Simulation summary

At the DFT (r2SCAN) level, Ca$_3$(BO$_3$)$_2$ in #58 shows a shear modulus of 50 GPa and a Young's modulus of 128 GPa.
At the DFT (r2SCAN) level, K3Pb5ThF17 in Pm shows a bulk modulus of 47 GPa.
At the a model fitted to full electron-phonon transport (PBEsol, on bands fitted to HSE06's, with spin-orbit coupling) level, ordered W$_{0.5}$Mo$_{0.5}$SeS in #187 (carriers: holes) shows a best power factor with holes, as a mean over directions, by a model fitted to full matrix elements of 59 μW/(cm K²).
According to DFT (r2SCAN), Re$_7$Ir in #164 has a net magnetic moment of 0.00 μB per atom.
At the hybrid DFT (HSE06) level, Ga$_2$AlN$_3$ in #156 shows a calculated band gap of 3.48 eV. Experimentally, Ga2AlN3 (alloy, P63mc) has a band gap of 4.09 eV (film, photoluminescence peak).
At the r²SCAN+rVV10 level, RbNbSe3 in P212121 shows a bulk modulus of 29 GPa.
At the DFT (r2SCAN) level, HfSnO$_3$ in #160 shows a shear modulus of 56 GPa and a Young's modulus of 147 GPa.
According to DFT (r2SCAN), the (100) surface of Hf3P4 in I-43d has a surface energy of 1.07 J/m².
According to hybrid DFT (HSE06), SrGa$_2$TiN$_4$ in #152 has a calculated least direct gap of 3.84 eV.
At the DFT (r2SCAN) level, Rb$_3$C$_6$F$_2$ in #164 shows a contrast of the reflectance between polarisations at 633 nm of 79 points, a mean ε2 of the transitions between bands from 800 to 2500 nm of 0.7, a mean absorption of a small sphere in water from 700 to 1350 nm of 43.9 μm² per μm³ and a mean absorption of a small sphere in water from 400 to 700 nm of 5.8 μm² per μm³.
According to r²SCAN+rVV10, Bi$_2$PTe$_3$I$_3$(10$\bar{1}$2) in #157 (remark: perhaps lowered by a distortion) has a surface energy of 0.31 J/m².
According to AMSET without the carriers' screening of phonons (r²SCAN's bands fitted to HSE06's, with spin-orbit coupling), PbI$_2$ in #194 (temperature: 600, bands: hse06, carriers: holes, doping: 19) has a mobility of holes at 600 K by AMSET of 2 cm²/(V s), a mobility of holes at 600 K by AMSET along the second-best axis of 2 cm²/(V s), a share of polar phonons in the pure crystal's scattering of holes at 600 K of 92 %, a rate at which polar phonons scatter holes in the pure crystal at 600 K of 522.3 per ps, a mobility with 10¹⁹ holes per cm³ at 600 K by AMSET of 2 cm²/(V s) and a conductivity with 10¹⁹ holes per cm³ at 600 K by AMSET of 3 S/cm.
At the r²SCAN+rVV10 level, HgGa$_2$Te$_2$ in #164 shows a bulk modulus of 24 GPa.
According to DFT (r2SCAN), Zn$_2$Ga$_2$O$_5$ in #8 has a bulk modulus of 77 GPa.
At the Boltzmann equation in the hybrid HSE06 level, LiYF$_4$ in #141 (temperature: 300) shows a mean lattice thermal conductivity in HSE06 at 300 K of 4.6 W/(m K), a lattice thermal conductivity in its worst direction at 300 K by the Boltzmann equation in HSE06 of 4.00 W/(m K), a ratio of the best direction's lattice thermal conductivity to the worst's at 300 K by the Boltzmann equation in HSE06 of 1.22, a mean width of the phonons, as a share of their frequency, at 300 K by the Boltzmann equation in HSE06 of 3.70 % and a share of the lattice thermal conductivity that is tunnelling between modes at 300 K by the Boltzmann equation in HSE06 of 12.00 %. In experiments on LiYF4 (I41/a), the thermal conductivity is 6 W/(m K) (single crystal).
At the DFT (r2SCAN) level, Dy$_2$LuPbB(100) in #123 shows a surface energy of 1.14 J/m².
According to DFT (r2SCAN), L12 TiZn3 in Pm-3m has a spin polarisation of the current, negative for the minority spin of 0.00 %, a lowest plasma frequency of any direction of 3.81 eV, a highest plasma frequency of any direction of 3.81 eV, a resistivity times mean free path of 13.6 10⁻¹⁶ Ω m², a resistivity times mean free path, along the best axis of 13.6 10⁻¹⁶ Ω m² and a resistivity times mean free path, along the worst axis of 13.6 10⁻¹⁶ Ω m².
According to phonons alone in r²SCAN, at 300 K, Sc$_2$ZnAl in #225 (spin-orbit: if heavy) has a phonon-limited resistivity at 300 K in r2SCAN, with any correction for spin-orbit coupling of 21.28 μΩ cm and a mean free path of electrons at 300 K in r2SCAN, with any correction for spin-orbit coupling of 8.0 nm.
At the DFT (r2SCAN) level, Tl$_2$ZnTe$_2$(130) in #72 shows a surface energy of 0.16 J/m².
At the DFT (r2SCAN) level, ScTiSbO6 in P312 shows a net magnetic moment of 0.00 μB per atom.
At the DFT (r2SCAN) level, WMo$_2$Tc$_3$Al in #123 shows an energy above competing phases of 18 meV/atom, a cohesive energy of 6.14 eV/atom and a states at Fermi level of 0.39 per eV per atom.
At the r²SCAN+U level, MnVO$_4$ in #12 (remark: without LO-TO splitting) shows a highest zone-center phonon frequency of 972 cm⁻¹.
At the r²SCAN+rVV10 level, the (001) surface of CaPbCu2SnTe4 in F222 shows a surface energy of 0.43 J/m².
According to DFT (r2SCAN), rock-salt ThC has a formation energy of -0.41 eV per atom. Experimentally, it has a formation enthalpy of -123.8 kJ/mol, or -0.6418 eV/atom (298 K, standard enthalpy of formation).
At the r²SCAN+rVV10 level, YS$_2$(001) in #129 shows a surface energy of 0.73 J/m².
At the r²SCAN, from the optical spectrum level, RhPdAl2 in Fm-3m shows a plasma energy of the free electrons of 6.86 eV.
According to DFT (r2SCAN), Y$_2$S$_3$ in #70 has an electron-phonon coupling λ with 0.1 electrons per atom in r2SCAN of 0.28, a logarithmic mean energy of the phonons that couple with 0.1 electrons per atom in r2SCAN of 19.2 meV, a superconducting temperature by anisotropic theory with 0.1 electrons per atom in r2SCAN of 0.0 K and a superconducting temperature with 0.1 electrons per atom in r2SCAN of 0.0 K.
According to r²SCAN+U, Nb4VO5 in P4mm has a shear modulus of 136 GPa and a Young's modulus of 340 GPa.
According to r²SCAN+U, NiPtO3 in R-3 has a net magnetic moment of 0.00 μB per atom.
At the DFT (r2SCAN) level, AlTi$_4$N$_5$ in #139 shows a shear modulus of 193 GPa and a Young's modulus of 474 GPa.
According to r²SCAN+rVV10, Ta$_2$Re$_4$B$_3$ in #46 has a shear modulus of 164 GPa and a Young's modulus of 426 GPa.
At the DFT (r2SCAN) level, Tl$_2$Te$_2$O$_7$ in #74 shows a formation energy of -0.91 eV per atom.